Computed values

## tetragonal ScPt2Sn (I4/mmm)
PET-OMAD-S (machine-learned potential) results
cell volume per atom: 17.4 Å^3/atom
observed: ScPt2Sn (Fm-3m): volume = 17.28 Å³/atom (diffraction)

## cubic TaTiW2 (Fm-3m)
PET-OMAD-S (machine-learned potential) results
cell volume per atom: 16.1 Å^3/atom

## Cu2Sb-type MnAlGe (P4/nmm), biaxially strained by -1% in the (110) plane
HSE12 results
remark: doubtful
cell volume per atom: 16.6 Å^3/atom
observed: unstrained MnAlGe (P4/nmm): volume = 15.15 Å³/atom (diffraction)

## cubic Sc3InN4 (Pm-3m), P = 6 GPa
DFT (PBEsol) results
cell volume per atom: 11.2 Å^3/atom

## hexagonal HfZr2B6 (P6/mmm)
OFR2 results
cell volume per atom: 10.1 Å^3/atom

## monoclinic Zn2CdGe3As6 (C2)
HSE06 hybrid DFT results
cell volume per atom: 23.6 Å^3/atom

## tetragonal ZrPd2Cu (I4/mmm)
HSE06 hybrid DFT results
cell volume per atom: 15.5 Å^3/atom

## PdSnSeS2 (C2/m)
r²SCAN+rVV10 results
cell volume per atom: 24.4 Å^3/atom

## La2Pd2O3N (Fmmm)
r²SCAN+rVV10 results
cell volume per atom: 14.2 Å^3/atom

## trigonal TaTi2C2N (P3m1)
DFT (PBEsol) results
cell volume per atom: 10.1 Å^3/atom

## rhombohedral BiScO3 (R3c)
rSCAN results
cell volume per atom: 13.7 Å^3/atom
observed: BiScO3 (C2): volume = 13.73 Å³/atom (diffraction)

## rhombohedral LaBiRuAlO6 (R3), P = 3 GPa
BEEF-vdW results
cell volume per atom: 11.9 Å^3/atom

## In3AsSeS (C2)
DFT (PBEsol) results
cell volume per atom: 22.8 Å^3/atom

## tetragonal BaHfPb2O6 (P4mm)
DFT (PBEsol) results
cell volume per atom: 14.9 Å^3/atom

## monoclinic Cd2Zn3O5 (Cm), +1.2% strain applied along the [100] axis
DFT (PBEsol) results
cell volume per atom: 13.3 Å^3/atom

## Hf2VW (Fm-3m)
DFT (PBEsol) results
cell volume per atom: 17.9 Å^3/atom

## rhombohedral KGaSbH (R3m)
DFT (PBEsol) results
cell volume per atom: 25.0 Å^3/atom

## rhombohedral Ba2NF (R-3m), P = 2 GPa
PET-OMAD-S (machine-learned potential) results
cell volume per atom: 21.6 Å^3/atom

## tetragonal MgHg4Se4Te (I-4m2)
vdW-DF2 results
cell volume per atom: 34.1 Å^3/atom

## In3GaAl2Sb6 (Pmm2)
N12 results
cell volume per atom: 31.6 Å^3/atom

## tetragonal Hf2CuNi3Al2 (P-4m2)
r2SCAN meta-GGA results
cell volume per atom: 14.0 Å^3/atom

## rhombohedral Ba2IrCu (R3m), P = 1 GPa
PET-OMAD-S (machine-learned potential) results
cell volume per atom: 31.8 Å^3/atom

## tetragonal RbScO2 (I-42d)
AM05 results
cell volume per atom: 19.0 Å^3/atom
observed: RbScO2 (P63/mmc): volume = 14.63 Å³/atom (diffraction)

## trigonal SrV2PdO8 (P-3)
PET-MAD-S 1.6 (machine-learned potential) results
cell volume per atom: 13.5 Å^3/atom

## rhombohedral CaB2GeO6 (R-3)
MACE-MPA-0 (machine-learned potential) results
cell volume per atom: 10.3 Å^3/atom

## rhombohedral Sc2InYN4 (R-3m)
DFT-LDA results
cell volume per atom: 12.0 Å^3/atom

## rhombohedral Ta2Ni3Rh (R-3m)
SevenNet-l3i5 (machine-learned potential) results
cell volume per atom: 13.8 Å^3/atom

## tetragonal Rb2TeO4 (I4/mmm)
r²SCAN+D3(BJ) results
cell volume per atom: 15.9 Å^3/atom

## trigonal La3As2S (P-3m1)
r2SCAN meta-GGA results
cell volume per atom: 28.4 Å^3/atom

## monoclinic CsKWO2F4 (Cm), biaxially strained by -1.5% in the (001) plane
DFT (PBEsol) results
cell volume per atom: 17.7 Å^3/atom

## orthorhombic HfTi2O (Cmmm)
AM05 results
cell volume per atom: 14.1 Å^3/atom

## Zr2TaNbO8F2 (P2)
TM results
cell volume per atom: 13.3 Å^3/atom